Simulation summary

Q: What does PBEsol give for Ca2AlBiO6 (Fm-3m)?
A: The atomic volume is 12.0 A^3/atom.

Task: estimate the LDA result for MgZn2O3 (P3m1) (P3m1 order with 17% unlike pairs).
Answer: atomic volume 11.6 A^3/atom

Task: estimate the PBE result for CdZnTe2 (P3m1).
Answer: atomic volume 32.9 A^3/atom

Task: estimate the MACE-MPA-0 (machine-learned potential) result for MgZnO2 (P3m1) (P3m1 order with 17% unlike pairs).
Answer: atomic volume 12.3 A^3/atom

Task: estimate the PET-MAD-S 1.6 (machine-learned potential) result for Ir2GeSi (P21).
Answer: atomic volume 14.0 A^3/atom

Task: estimate the SCAN result for hexagonal La2O3 (P-3m1).
Answer: atomic volume 16.4 A^3/atom
Experiment gives La2O3 (Ia-3) a volume of 18.62 Å³/atom (diffraction).

Task: estimate the revPBE result for B2 NiAl (Pm-3m) ((001) in-plane biaxial strain of -0.75%).
Answer: atomic volume 12.3 A^3/atom
Experimentally, unstrained NiAl (Pm-3m) has a volume of 11.96 Å³/atom (diffraction).

Q: What does PBEsol give for Pt2CoNiAl4 (P4/mmm)?
A: The atomic volume is 13.0 A^3/atom.

Task: estimate the PET-OMat-S (machine-learned potential) result for ZrIr4Hg (F-43m).
Answer: atomic volume 17.1 A^3/atom

Task: estimate the PET-MAD-S 1.6 (machine-learned potential) result for WMoAgAl5 (P4/mmm).
Answer: atomic volume 15.3 A^3/atom

Task: estimate the PET-OMat-S (machine-learned potential) result for IrNiCu (Fmm2).
Answer: atomic volume 12.9 A^3/atom

Q: What does LDA give for Ca2ScVO6 (I4/m) ((001) in-plane biaxial strain of -2%)?
A: The atomic volume is 10.6 A^3/atom.

Task: estimate the PET-OMat-S (machine-learned potential) result for ordered Si0.5Ge0.5 (P-3m1) ((0001) in-plane biaxial strain of -1.2%).
Answer: atomic volume 21.6 A^3/atom

Q: What does PBEsol give for SnHf2SiO8 (P2)?
A: The atomic volume is 10.9 A^3/atom.

Task: estimate the EAM (force field) result for 4H-Au (P63/mmc).
Answer: atomic volume 17.0 A^3/atom
Measurements on Au (Fm-3m) find a volume of 16.96 Å³/atom (diffraction).

Q: What does r2SCAN give for In6Se7 (P2_1/m)?
A: The atomic volume is 26.4 A^3/atom.
When In6Se7 (P21) is measured, the volume is 25.55 Å³/atom (diffraction).

Q: What does r2SCAN give for LiCaPb (P-6m2)?
A: The atomic volume is 25.8 A^3/atom.
Experimentally, it has a volume of 25.73 Å³/atom (293 K, diffraction).

Q: What does PBEsol give for ScTi6Nb (P-6m2)?
A: The atomic volume is 17.5 A^3/atom.

Task: estimate the PBEsol result for BePr3PSe4 (P-43m).
Answer: atomic volume 26.4 A^3/atom

Q: What does r2SCAN give for YScInN3 (Imm2)?
A: The atomic volume is 12.9 A^3/atom.

Task: estimate the SevenNet-l3i5+D3(BJ) (machine-learned potential) result for orthorhombic La2Ti2O7 (Cmc2_1).
Answer: atomic volume 12.7 A^3/atom
Experiment gives La2Ti2O7 (P21) a volume of 12.65 Å³/atom (diffraction).

Task: estimate the PBE result for AuLi7O4 (R-3m) (at p = 8 GPa).
Answer: atomic volume 11.4 A^3/atom

Q: What does rev-vdW-DF2 give for Mo3ReS4Te4 (Pm)?
A: The atomic volume is 21.2 A^3/atom.

Task: estimate the PBE result for RuNbO4 (Cmmm).
Answer: atomic volume 11.5 A^3/atom